a Pourbaix diagram (r2SCAN, with tabulated energies of ions and oxides) predicts that Mn3Co2As5 [P63/mmc, hexagonal] (pH: 7) has a thermodynamic driving force for aqueous decomposition at pH 7 and a potential of 0 V of 0.42 eV atom⁻¹, a fraction of atoms, not counting oxygen and hydrogen, that pass into solution or the gas phase at pH 7 and a potential of 0 V of 30 % and a V(O-containing solid products)/V(parent) at pH 7, E = 0 V of 0.0.
a Pourbaix diagram (r2SCAN, with tabulated energies of ions and oxides) gives Ti16Os16Ir16Ga15Ge [I-43m] (pH: 7) a thermodynamic driving force for aqueous decomposition at pH 7 and a potential of 0 V of 0.73 eV atom⁻¹, a fraction of atoms, not counting oxygen and hydrogen, that pass into solution or the gas phase at pH 7 and a potential of 0 V of 0.00 % and a V(O-containing solid products)/V(parent) at pH 7, E = 0 V of 1.0.
a Pourbaix diagram (r2SCAN, with tabulated energies of ions and oxides) gives KPd2 [Fd-3m, cubic] (pH: 7) a thermodynamic driving force for aqueous decomposition at pH 7 and a potential of 0 V of 0.91 eV atom⁻¹, a fraction of atoms, not counting oxygen and hydrogen, that pass into solution or the gas phase at pH 7 and a potential of 0 V of 33 % and a V(O-containing solid products)/V(parent) at pH 7, E = 0 V of 0.0.
a Pourbaix diagram (r2SCAN+rVV10, with tabulated energies of ions and oxides) gives CsSc2Sb2 [I4/mmm, tetragonal] (pH: 7) a thermodynamic driving force for aqueous decomposition at pH 7 and a potential of 0 V of 2.01 eV atom⁻¹, a fraction of atoms, not counting oxygen and hydrogen, that pass into solution or the gas phase at pH 7 and a potential of 0 V of 20 % and a V(O-containing solid products)/V(parent) at pH 7, E = 0 V of 0.3.
a Pourbaix diagram (r2SCAN, with tabulated energies of ions and oxides) predicts that Ti12Co14Al33 [P4/mmm] (pH: 7) has a thermodynamic driving force for aqueous decomposition at pH 7 and a potential of 0 V of 2.94 eV atom⁻¹, a fraction of atoms, not counting oxygen and hydrogen, that pass into solution or the gas phase at pH 7 and a potential of 0 V of 14 % and a V(O-containing solid products)/V(parent) at pH 7, E = 0 V of 2.6.
a Pourbaix diagram (r2SCAN, with tabulated energies of ions and oxides) predicts that CaTb3Y12N16 [Im-3m, cubic] (pH: 7) has a thermodynamic driving force for aqueous decomposition at pH 7 and a potential of 0 V of 1.83 eV atom⁻¹, a fraction of atoms, not counting oxygen and hydrogen, that pass into solution or the gas phase at pH 7 and a potential of 0 V of 100 % and a V(O-containing solid products)/V(parent) at pH 7, E = 0 V of 0.0.
a Pourbaix diagram (r2SCAN+U, with tabulated energies of ions and oxides) predicts that Mg3FeO4 [Pm-3m] (pH: 7) has a thermodynamic driving force for aqueous decomposition at pH 7 and a potential of 0 V of 0.35 eV atom⁻¹, a fraction of atoms, not counting oxygen and hydrogen, that pass into solution or the gas phase at pH 7 and a potential of 0 V of 100 % and a V(O-containing solid products)/V(parent) at pH 7, E = 0 V of 0.0.
a Pourbaix diagram (r2SCAN, with tabulated energies of ions and oxides) predicts that TiZnGa2 [P4/mmm, tetragonal] (pH: 7) has a thermodynamic driving force for aqueous decomposition at pH 7 and a potential of 0 V of 1.72 eV atom⁻¹, a fraction of atoms, not counting oxygen and hydrogen, that pass into solution or the gas phase at pH 7 and a potential of 0 V of 0.00 % and a V(O-containing solid products)/V(parent) at pH 7, E = 0 V of 1.7.
a Pourbaix diagram (r2SCAN, with tabulated energies of ions and oxides) predicts that CaY4Sb4Te [I4/mmm] (pH: 7) has a thermodynamic driving force for aqueous decomposition at pH 7 and a potential of 0 V of 1.55 eV atom⁻¹, a fraction of atoms, not counting oxygen and hydrogen, that pass into solution or the gas phase at pH 7 and a potential of 0 V of 50 % and a V(O-containing solid products)/V(parent) at pH 7, E = 0 V of 0.0.